Computed values

In the lab, unstrained BaZrS3 (distorted perovskite (GdFeO3 type), Pnma) shows a static permittivity of 80 (single crystal, impedance spectroscopy).
Q: What does PBEsol give for perovskite BaZrS3 [Pnma] (+3% biaxial strain in the (100) plane) (remark: doubtful)?
A: The static ε$_{r}$ is 38.9.

Task: estimate the LDA result for Co$_{2}$NiCu [#160].
Answer: magnetic moment 0.91 Bohr magnetons per atom

Q: What does LDA give for HfGeO4 [Cmmm]?
A: The ΔE$_{f}$ is -2.95 eV/atom.

Q: What does PBE0@PBE give for Li4NH [I41/a] (+2% biaxial strain in the (100) plane, other dimensions held)?
A: The computed energy band gap is 3.73 eV.

Task: estimate the PBE0@PBE result for La$_{2}$YLuO$_{6}$ [#6].
Answer: computed energy band gap 6.62 eV

Q: What does PBEsol give for a sheet of As2Sb2SeTe5 (remark: doubtful)?
A: The E$_{vac}$ − E$_{CBM}$ is 4.46 eV.

Task: estimate the WC result for LaLuAl$_{2}$O$_{6}$ [#121] (remark: doubtful: it includes the strain energy of another functional's geometry).
Answer: ΔE$_{f}$ -3.32 eV/atom

Q: What does r²SCAN give for Sr$_{2}$TiNbO$_{6}$ [#123]?
A: The atomic volume is 12.6 Å3/atom.

Task: estimate the r²SCAN result for Al$_{4}$ZrC$_{4}$ [#164] (+1% [1$\bar{1}$00] uniaxial strain).
Answer: density of states within about 0.4 eV of the Fermi energy 0.104 states/eV per atom, energy difference ΔE with respect to the unstrained lattice 1.132 meV atom⁻¹ and longitudinal stress in uniaxial tension (+) or compression (−) 3.149 GPa

Q: What does LDA give for LiLaSn$_{2}$O$_{6}$ [#25] (remark: doubtful)?
A: The reciprocal of the direction-averaged inverse hole effective mass is 1.758 m₀.

Measurements on unstrained TlBr (CsCl type, Pm-3m) find a band gap of 2.68 eV.
Q: What does GW (G0W0 from LDA) give for NaCl-type thallium bromide (+2.4% [001] uniaxial strain)?
A: The computed energy band gap is 3.21 eV.

Task: estimate the PBEsol result for Hf$_{2}$Si$_{3}$N$_{5}$ [#139].
Answer: computed energy band gap 0.00 eV